crystal & symmetry & case & method & result & observed \\
\hline
monoclinic Bi2MgSnO6 & P2_1/c, #14 & - & DFT (r2SCAN) & formation energy per atom -1.77 eV per atom & - \\
monoclinic Cu2NiTe3 & P2_1/m, #11 & - & r²SCAN+rVV10 & abs. cross section per particle volume (small sphere in water, 400–700 nm) 29 μm²/μm³; abs. cross section per particle volume (small sphere in water, 700–1350 nm) 6.4 μm²/μm³ & - \\
cubic TiCoRhGe & F-43m, #216 & - & DFT (r2SCAN) & electronic DOS at the Fermi energy 0.13 per eV per atom & - \\
LaY2Pt4 & Immm & - & DFT (r2SCAN) & N(E_F) with SOC 0.61 per eV per atom; binding energy per atom relative to free atoms (SOC included) 5.88 eV per atom & - \\
SbN2Te2 & C2/m & - & r²SCAN+rVV10 & modulus of the nitrogen nuclear quadrupole coupling e²Qq/h 5.67 MHz; N NQR frequency ν_NQR (highest line) 4.26 MHz; electric field gradient (EFG) V_zz at tellurium nuclei 0.69 ×10²¹ V/m²; η_Q(Te) 0.44 & - \\
La7Sb & Fm-3m & - & DFT (r2SCAN) & intensity reflection coefficient at 450 nm 62 %; intensity reflection coefficient at 550 nm 72 %; intensity reflection coefficient at 633 nm 71 %; intensity reflection coefficient at 650 nm 72 % & - \\
orthorhombic VSi2O6 & Pbca, #61 & - & hybrid DFT (HSE06) & max abs(m) in V atomic spheres 0.77 μ_B & - \\
orthorhombic SrYPd2In4 & Amm2, #38 & - & DFT (r2SCAN) & cell volume per atom 23.2 Å³ per atom & - \\
orthorhombic inverse perovskite Sr3SiO & - & - & hybrid DFT (HSE06) & calculated E_gap 0.70 eV & optical gap 0.84 eV (from a Tauc plot for a direct gap, at room temperature, by diffuse reflectance, on a pressed powder) \\
Sc2Ti2Sn2O & I4/mmm & - & DFT (r2SCAN) & number of electrons in occupied 5p states per Sn atom 3.3; mean energy of the filled tin 5p states measured from the Fermi level -2.63 eV; number of electrons in occupied 2p states per O atom 4.9; mean energy of the filled oxygen 2p states measured from the Fermi level -7.19 eV & - \\
Sn(HF2)F3 & C2/c & 119Sn Mössbauer spectrum & r²SCAN+rVV10 & Sn isomer shift relative to CaSnO3 or SnO2 -0.13 mm/s; ΔE_Q(Sn) 2.09 mm/s; electric field gradient (EFG) V_zz at tin nuclei -24.3 ×10²¹ V/m²; η_Q(Sn) 0.48 & - \\
monoclinic GdLu3S6 & P2_1/m, #11 & - & hybrid DFT (HSE06) & calculated smallest direct gap 1.77 eV & - \\